DFT (PBEsol) predicts that tetragonal NiCuAl2 (P4mm, no. 99) has a computed bandgap energy of 0.00 eV. DFT (PBEsol) gives hexagonal SiC (P-6m2, no. 187) ([1-100] axis strained uniaxially by +1%) (remark: doubtful) a direction-averaged hole mass m_h (harmonic mean) of 0.718 m_e. Experiment gives unstrained SiC (alpha, wurtzite, P63mc) a hole mass of 1 m_e (300 K). DFT (PBE) gives Rb2AgTiF6 (Fm-3m) a cell volume per atom of 17.6 A^3/atom. DFT-LDA gives rhombohedral CSi13 (R3, no. 146) a direction-averaged hole mass m_h (harmonic mean) of 0.311 m_e. MACE-MPA-0 (machine-learned potential) gives cubic perovskite SrTaO3 (Pm-3m, no. 221) an aggregate compressional wave velocity V_P of 5.951 km s⁻¹, a S-wave velocity of the polycrystalline material of 3.015 km s⁻¹ and an elastic-constant Debye temperature T_D of 423.7 K. PET-MAD-S 1.6 (machine-learned potential) predicts that GeO2 (C2221) (-1% biaxial strain in the (001) plane) has a cell volume per atom of 15.9 A^3/atom. As measured, unstrained GeO2 (P42/mnm) has a volume of 9.22 Å³/atom (diffraction). r2SCAN meta-GGA gives tetragonal ordered Hf0.4Zr0.6O2 (I4/mmm, no. 139) a direction-averaged hole mass m_h (harmonic mean) of 0.738 m_e. RPBE gives monoclinic LiAgCo2O4 (C2/m, no. 12) a cell volume per atom of 10.1 A^3/atom.